LDA predicts that Al8 Mn4 Ti1 [I4/mmm, tetragonal] (remark: doubtful: it includes the strain energy of another functional's geometry) has a formation energy of -0.29 eV/atom. PET-OMat-S (machine-learned potential) gives TaZn2 [Cmmm] a shear modulus (VRH average) of 78.88 GPa and a Hill-averaged Young's modulus of 196.5 GPa. PBEsol gives In2PAs [P-4m2] a single-crystal elastic constant C44 of 38.26 GPa, a Poisson's ratio (Hill) of 0.291, a theoretical Vickers hardness (H_v, empirical model) of 4.355 GPa, a v_L (polycrystal) of 4.339 km s⁻¹, an aggregate shear-wave velocity V_S of 2.355 km s⁻¹ and a Debye temperature Θ_D from the average sound velocity of 261.4 K. PBEsol gives B1 Co1 Pt1 [Ima2, orthorhombic] a formation energy of -0.12 eV/atom. PBE predicts that Au2Sb [P4/nmm] has a mass per unit volume of 13.26 g/cm³, an average nearest-neighbor distance ⟨d_NN⟩ of 2.858 angstrom, a lattice constant a of 4.253 angstrom, a unit-cell edge length c of 7.137 angstrom and an average Au-site bond length (first coordination sphere) of 3.003 angstrom. As measured, LaAlO3 (Pm-3m) has a volume of 11.11 Å³/atom (diffraction). PBE predicts that cubic LaAlO3 [Pm-3m, cubic] has an average volume per atom of 11.0 Å³/atom. PBEsol predicts that Ge2 Si2 Sn1 [Cm, monoclinic] (-1% biaxial strain in the (100) plane) (remark: doubtful: the gap is so narrow that the bands may be crossed or inverted) has a theoretical band gap of 0.14 eV. PBEsol gives Ba2TiNbSe6 [P-3m1] a formation energy of -1.44 eV/atom. When unstrained ZrW2 (Fd-3m) is measured, the volume is 18.36 Å³/atom (diffraction). MACE-MPA-0 (machine-learned potential) predicts that C15 ZrW2 (-3.6% biaxial strain in the (001) plane) has an average volume per atom of 18.2 Å³/atom. PBEsol gives Ni2 O4 Zn1 [Imma, orthorhombic] (-1.5% uniaxial strain along [100]) a net magnetic moment μ of 0.12 Bohr magnetons per atom. PBE gives Al6 In1 Sb7 [R3m, rhombohedral] an electron effective mass of 0.06 m0. r2SCAN predicts that C2 Ta1 W3 [P63/mmc, hexagonal] has an electronic density of states near the Fermi level (within about 0.4 eV) of 0.600 states/eV per atom. SevenNet-l3i5 (machine-learned potential) gives Hf3 N5 Ti1 Zr1 [Imm2, orthorhombic] a shear modulus (VRH average) of 121.8 GPa, a Hill-averaged Young's modulus of 315.6 GPa, a Poisson's ratio (Hill) of 0.295, a v_L (polycrystal) of 6.234 km s⁻¹, an aggregate shear-wave velocity V_S of 3.361 km s⁻¹ and a Debye temperature Θ_D from the average sound velocity of 495.4 K. PET-OMat-S+D3(BJ) (machine-learned potential) gives InGa5P6 [Cm] (+3% biaxial strain in the (001) plane) an average volume per atom of 21.7 Å³/atom. vdW-DF gives Hf2 K1 La1 O6 [P4/mmm, tetragonal] (remark: doubtful: it includes the strain energy of another functional's geometry) a formation energy of -3.49 eV/atom. PBEsol gives Fe2 Ni5 [R-3m, rhombohedral] (+1.5% biaxial strain in the (11-20) plane) an electronic density of states near the Fermi level (within about 0.2 eV) of 1.364 states/eV per atom, a spin polarisation of the electronic states near the Fermi level of -59.12 %, a largest on-site spin moment of 2.403 μB, an elastic strain energy of 5.563 meV atom⁻¹ and an average in-plane normal stress (+ tensile, − compressive) of 5.634 GPa. When Ge1 N2 Zn1 (Pna21) is measured, the volume is 11.40 Å³/atom (diffraction). PBEsol gives Ge1 N2 Zn1 [R3m, rhombohedral] an average volume per atom of 11.5 Å³/atom. In experiments on Mo1 Se2 (3-layer polytype, R3m), the optical gap is 1.4 eV (nanostructure, 2 layers, 4 K, photoluminescence). HSE06@PBE gives Mo1 Se2 [R3m, rhombohedral] (on the lattice of MoS2) a theoretical band gap of 0.90 eV. rigid-ion Morse (force field) gives Ge1 Mg1 O5 Ti1 [Amm2, orthorhombic] a min. optical phonon freq. at Γ (imag. as negative) of 103.6 cm⁻¹. PET-MAD-S 1.6 (machine-learned potential) gives Si5GeN8 [Pm] (-1.2% uniaxial strain along [010]) an elastic strain energy of 2.499 meV atom⁻¹ and a stress along the uniaxial loading direction (positive for tension) of -6.061 GPa. r2SCAN gives Ag1 Al1 Cu1 Pt1 [Pmmm, orthorhombic] (remark: doubtful: it includes the strain energy of another functional's geometry) a formation energy of -0.37 eV/atom. PET-MAD-S 1.6 (machine-learned potential) gives Cs1 F6 Rb1 Ti1 [P3m1, trigonal] an average volume per atom of 17.2 Å³/atom. PBEsol predicts that cubic perovskite CsSnF3 has a formation energy of -2.45 eV/atom. PET-MAD-S 1.6 (machine-learned potential) predicts that Bi1 Cs2 H6 Rb1 [Fm-3m, cubic] (remark: without LO-TO splitting) has a maximum zone-center phonon frequency (no LO-TO splitting) of 1223 cm⁻¹.